Simulation summary

r²SCAN with the coupling to phonons predicts that zeta-Ta4C3 (space group R-3m) has an electronic heat capacity coefficient γ_el (r2SCAN functional) of 4.30 mJ/(mol K²).
DFT-r2SCAN gives Zr6AgIn (space group I-4m2) a calculated density of 7.34 g/cc, a cohesive energy (E_coh) of 5.06 eV atom⁻¹ and a N(E_F) of 0.776 per eV per atom.
r²SCAN+rVV10 predicts that the (10-11) face of MgZn2As2 (space group P-3m1) has a surface energy per unit area of 0.6 J m⁻².
DFT-r2SCAN predicts that TiAl2Si (space group I4/mmm) has a ΔE_f of -0.4 eV atom⁻¹.
DFT-r2SCAN predicts that LaMn2Si2 (space group I4/mmm) has a net spin moment of 0.0 μ_B/atom. When it is measured, the net moment is 0.688 μB/atom (give or take 0.08, the ferromagnetic component of a canted order, at 3 K, by neutron diffraction, on a powder).
r²SCAN's bands fitted to HSE06's (with spin-orbit coupling) predicts that BaZn(CO3)F2 (space group P63/m) has an input bandgap (HSE06+SOC) of 7.14 eV.
DFT-r2SCAN predicts that the (10-11) surface of MgHgIn (space group P-62m) has a surface energy per unit area of 0.5 J m⁻².
DFT-r2SCAN predicts that NiAs-type VP (space group P63/mmc) has a K_0 of 122 GPa.